First-principles data

When KHSe [Ama2] is calculated with DFT (PBEsol), the CBM effective mass is 0.45 mₑ. When ZnK₂SiS₄ [I4̄, #82] is calculated with DFT (PBEsol), the C13 is 25.01 GPa, the C33 is 30.43 GPa, the C44 is 17.97 GPa, the νH is 0.319, the longitudinal sound speed in the polycrystalline material is 4.469 km/s and the polycrystalline shear wave velocity is 2.306 km/s. When Sn2NbS3Se3 [P3m1] (at 2 GPa) is calculated with HSE06+D3(BJ), the theoretical band-gap energy is 0.00 eV. When NaAuF4 [I4/mcm] is calculated with DFT (PBEsol), the mean atomic volume is 14.0 Å3/atom. Experiment gives NaAuF4 (I4/mcm) a volume of 13.90 Å³/atom (diffraction).